| Compound | Space group | Case | measured | Theory | Result |
|---|---|---|---|---|---|
| PuB2C | R-3m | +3% biaxial strain in the (10-10) plane | - | PET-OMat-S (machine-learned potential) | energy relative to the unstrained cell 20.03 meV/atom; mean in-plane stress, positive in tension 8.918 GPa |
| Be2Zn3Te5 | R3m | - | Be2Zn3Te5 (alloy, F-43m): smallest direct gap = 2.97 eV (film, doped, 295 K, optical absorption edge) | MN12-SX | calculated band gap 2.55 eV |
| marcasite iron(II) disulfide | Pnnm | - | volume = 13.61 Å³/atom (diffraction) | rev-vdW-DF2 | volume 13.4 Å³/atom |
| Rh4Co2In2BC | I4/mmm | - | - | GGA-PBEsol | bulk modulus 224 GPa |